Calculated properties

| Compound | Symmetry | Case | Theory | Result | experimental value |
|---|---|---|---|---|---|
| cubic Cs3AlF6 | Fm-3m | +1% uniaxial strain along [111] | GGA-PBEsol | a-axis length 9.222 Å; D_calc 4.571 g/cm³; nearest-neighbor distance averaged over all atoms 2.212 Å; shortest Cs–X distance (X in the first shell) 2.784 Å; longest Cs–X distance (X = first-shell neighbor) 3.355 Å; ⟨ε_⊥⟩ -0.453 % | unstrained Cs3AlF6 (Fm-3m): a = 9.323 Å (diffraction) |
| Ni2PdPtSi4 | Pm, monoclinic | -0.8% biaxial strain in the (001) plane | GGA-PBEsol | a-axis length 5.314 Å; b-axis length 3.409 Å; lattice constant c 5.849 Å; D_calc 8.325 g/cm³; nearest-neighbor distance averaged over all atoms 2.335 Å; shortest Ni–X distance (X in the first shell) 2.334 Å | - |
| Zr2TiY | P3m1, trigonal | - | GGA-PBE | a-axis length 3.257 Å; lattice constant c 30.98 Å; D_calc 5.586 g/cm³; nearest-neighbor distance averaged over all atoms 3.082 Å; shortest Zr–X distance (X in the first shell) 2.980 Å; longest Zr–X distance (X = first-shell neighbor) 3.433 Å | - |
| GeSi2O6 | C2, monoclinic | -2.4% uniaxial strain along [100] | GGA-PBE | a-axis length 8.599 Å; b-axis length 5.020 Å; lattice constant c 5.603 Å; D_calc 3.087 g/cm³; nearest-neighbor distance averaged over all atoms 1.644 Å; shortest Si–X distance (X in the first shell) 1.627 Å | - |
| NiCoGeSi | P21, monoclinic | +2% uniaxial strain along [010] | GGA-PBEsol | a-axis length 4.486 Å; b-axis length 4.588 Å; lattice constant c 4.492 Å; D_calc 7.843 g/cm³; nearest-neighbor distance averaged over all atoms 2.347 Å; shortest Ge–X distance (X in the first shell) 2.364 Å | - |
| zinc blende ZnS | F-43m, cubic | - | LDA | a-axis length 5.305 Å; D_calc 4.335 g/cm³; nearest-neighbor distance averaged over all atoms 2.297 Å; shortest S–X distance (X in the first shell) 2.297 Å; longest S–X distance (X = first-shell neighbor) 2.297 Å | a = 5.41 Å (quoted from Landolt-Börnstein), density 4 g/cm³ (sphalerite, 298 K) |
| Sn2Mn2SrO7 | Cmcm, orthorhombic | - | PBE+U | a-axis length 14.30 Å; b-axis length 8.605 Å; lattice constant c 6.914 Å | - |
| Zr2NiP | P21/m | +1.6% biaxial strain in the (001) plane | GGA-PBE | a-axis length 5.347 Å; b-axis length 3.706 Å; lattice constant c 7.403 Å; D_calc 6.601 g/cm³; nearest-neighbor distance averaged over all atoms 2.517 Å; shortest Zr–X distance (X in the first shell) 2.675 Å | Zr2NiP (P21/m): a = 5.264, b = 3.676, c = 7.293 Å (experimental cell quoted from ICSD 84826, on the paper's own axes) |
| GaBNSb | R3m, rhombohedral | at 9 GPa | GGA-PBEsol | a-axis length 3.379 Å; lattice constant c 16.98 Å; D_calc 6.418 g/cm³; nearest-neighbor distance averaged over all atoms 1.819 Å; shortest N–X distance (X in the first shell) 1.531 Å; longest N–X distance (X = first-shell neighbor) 1.531 Å | - |
| Sn2CoPd5 | Pmm2, orthorhombic | at 2.5 GPa | GGA-PBE | a-axis length 4.603 Å; b-axis length 5.714 Å; lattice constant c 4.797 Å; D_calc 10.90 g/cm³; nearest-neighbor distance averaged over all atoms 2.755 Å; mean distance between the palladium site and the 12 closest atoms 2.820 Å | - |
| GaInY2O6 | P-6m2, hexagonal | - | GGA-PBEsol | a-axis length 3.585 Å; lattice constant c 11.80 Å; D_calc 5.794 g/cm³; nearest-neighbor distance averaged over all atoms 2.057 Å; shortest Y–X distance (X in the first shell) 2.273 Å; longest Y–X distance (X = first-shell neighbor) 2.293 Å | - |
| CSi7 | Pmm2, orthorhombic | at 2 GPa | GGA-PBEsol | a-axis length 3.595 Å; b-axis length 7.307 Å; lattice constant c 5.119 Å; D_calc 2.576 g/cm³; nearest-neighbor distance averaged over all atoms 2.118 Å; mean distance between the carbon site and the 4 closest atoms 1.977 Å | - |
| BP | P-6m2, hexagonal | - | rev-vdW-DF2 | a-axis length 3.210 Å; lattice constant c 7.156 Å; D_calc 2.173 g/cm³; nearest-neighbor distance averaged over all atoms 1.853 Å | BP (cubic, F-43m): density 2.97 g/cm³ |
| Al2AsSb | P3m1 | -1% uniaxial strain along [0001] | GGA-PBE | a-axis length 4.224 Å; lattice constant c 6.881 Å; D_calc 3.915 g/cm³; nearest-neighbor distance averaged over all atoms 2.536 Å; shortest Al–X distance (X in the first shell) 2.484 Å; longest Al–X distance (X = first-shell neighbor) 2.677 Å | - |
| ordered In0.5Ga0.5N | P4/mmm, tetragonal | at 5 GPa | GGA-PBEsol | a-axis length 3.140 Å; lattice constant c 4.433 Å; D_calc 8.077 g/cm³; nearest-neighbor distance averaged over all atoms 2.217 Å; shortest N–X distance (X in the first shell) 2.217 Å; longest N–X distance (X = first-shell neighbor) 2.220 Å | - |
| PbAgLaSb | P4/nmm, tetragonal | +1.5% biaxial strain in the (110) plane | GGA-PBE | a-axis length 4.675 Å; lattice constant c 10.28 Å; D_calc 8.516 g/cm³; nearest-neighbor distance averaged over all atoms 3.131 Å; shortest Ag–X distance (X in the first shell) 2.945 Å; longest Ag–X distance (X = first-shell neighbor) 3.533 Å | - |
| Nb3Ti2N5 | R-3m, rhombohedral | - | GGA-PBE | a-axis length 3.062 Å; lattice constant c 38.12 Å; D_calc 7.155 g/cm³; nearest-neighbor distance averaged over all atoms 2.158 Å; shortest N–X distance (X in the first shell) 2.119 Å; longest N–X distance (X = first-shell neighbor) 2.216 Å | - |
| TaNbCN | P63mc | -0.8% biaxial strain in the (0001) plane | GGA-PBEsol | a-axis length 3.076 Å; lattice constant c 10.60 Å; D_calc 11.47 g/cm³; nearest-neighbor distance averaged over all atoms 2.175 Å; shortest N–X distance (X in the first shell) 2.258 Å; longest N–X distance (X = first-shell neighbor) 2.315 Å | - |
| ordered Ga0.25Al0.75As | Cm, monoclinic | - | r²SCAN | a-axis length 14.89 Å; b-axis length 4.004 Å; lattice constant c 6.930 Å; D_calc 4.091 g/cm³; nearest-neighbor distance averaged over all atoms 2.454 Å; ∠(a, c) of the conventional cell 117.7 deg | - |
| AlBN2 | Pmma, orthorhombic | at 1.5 GPa | rev-vdW-DF2 | a-axis length 6.468 Å; b-axis length 2.744 Å; lattice constant c 5.013 Å; D_calc 2.456 g/cm³; nearest-neighbor distance averaged over all atoms 1.540 Å; shortest N–X distance (X in the first shell) 1.435 Å | - |
| In5IrLa | P4/mmm, tetragonal | -0.8% biaxial strain in the (001) plane | GGA-PBEsol | a-axis length 4.642 Å; lattice constant c 7.584 Å; D_calc 9.197 g/cm³; nearest-neighbor distance averaged over all atoms 2.901 Å; shortest La–X distance (X in the first shell) 3.280 Å; longest La–X distance (X = first-shell neighbor) 3.283 Å | unstrained In5IrLa (P4/mmm): a = 4.69 Å (single crystal, single-crystal X-ray diffraction) |
| Ba3B6Ge2O16 | P-1, triclinic | -1% biaxial strain in the (001) plane | GGA-PBEsol | a-axis length 5.046 Å; b-axis length 7.569 Å; lattice constant c 8.667 Å; D_calc 4.624 g/cm³; nearest-neighbor distance averaged over all atoms 1.597 Å; shortest O–X distance (X in the first shell) 1.340 Å | - |
| SnGeSi2O8 | P3, trigonal | at 8 GPa | r²SCAN | a-axis length 4.870 Å; lattice constant c 9.126 Å; D_calc 3.326 g/cm³; nearest-neighbor distance averaged over all atoms 1.658 Å; shortest Sn–X distance (X in the first shell) 1.878 Å; longest Sn–X distance (X = first-shell neighbor) 1.920 Å | - |
| Ir5FeHf2B2 | P4/mbm, tetragonal | - | GGA-PBE | a-axis length 9.130 Å; lattice constant c 3.286 Å | - |
| SnZnO2 | P4mm, tetragonal | at 2 GPa | PBE+D3(BJ) | a-axis length 3.859 Å; lattice constant c 4.186 Å; D_calc 5.757 g/cm³; nearest-neighbor distance averaged over all atoms 2.065 Å; mean distance between the zinc site and the 4 closest atoms 2.012 Å | - |
| IrCu | P-6m2 | +2.25% biaxial strain in the (0001) plane | GGA-PBEsol | a-axis length 2.714 Å; lattice constant c 4.199 Å; D_calc 15.86 g/cm³; nearest-neighbor distance averaged over all atoms 2.619 Å; shortest Cu–X distance (X in the first shell) 2.619 Å; longest Cu–X distance (X = first-shell neighbor) 2.714 Å | - |
| K2CoI4 | P21/m | +1.6% biaxial strain in the (001) plane | GGA-PBEsol | a-axis length 7.656 Å; b-axis length 8.038 Å; lattice constant c 9.521 Å; D_calc 3.855 g/cm³; nearest-neighbor distance averaged over all atoms 2.820 Å; shortest Co–X distance (X in the first shell) 2.535 Å | - |
| HfVO4 | Pc | -3% biaxial strain in the (001) plane | r²SCAN | a-axis length 4.719 Å; b-axis length 4.764 Å; lattice constant c 5.459 Å; D_calc 7.976 g/cm³; nearest-neighbor distance averaged over all atoms 1.872 Å; shortest O–X distance (X in the first shell) 1.790 Å | - |
| ordered Hf0.25Zr0.75O2 | I-42m, tetragonal | +1.5% uniaxial strain along [110] | GGA-PBEsol | a-axis length 5.076 Å; lattice constant c 10.32 Å; D_calc 7.248 g/cm³; nearest-neighbor distance averaged over all atoms 2.067 Å; shortest Zr–X distance (X in the first shell) 2.066 Å; longest Zr–X distance (X = first-shell neighbor) 2.096 Å | - |
| SbVSe4 | - | sheet | GGA-PBEsol | a-axis length 3.524 Å; b-axis length 6.636 Å; nearest-neighbor distance averaged over all atoms 2.516 Å; vertical distance between the top and bottom atoms 3.084 Å; shortest Sb–X distance (X in the first shell) 2.722 Å; longest Sb–X distance (X = first-shell neighbor) 2.734 Å | - |
| ordered Ga0.375Al0.625As | P3m1, trigonal | +1.2% biaxial strain in the (11-20) plane | r²SCAN | a-axis length 4.031 Å; lattice constant c 26.66 Å; D_calc 4.215 g/cm³; nearest-neighbor distance averaged over all atoms 2.462 Å; shortest As–X distance (X in the first shell) 2.460 Å; longest As–X distance (X = first-shell neighbor) 2.489 Å | - |
| ordered In0.5Al0.5P | P3m1, trigonal | +3% uniaxial strain along [1-100] | GGA-PBEsol | a-axis length 4.090 Å; lattice constant c 19.56 Å; D_calc 3.655 g/cm³; nearest-neighbor distance averaged over all atoms 2.431 Å; shortest In–X distance (X in the first shell) 2.506 Å; longest In–X distance (X = first-shell neighbor) 2.549 Å | - |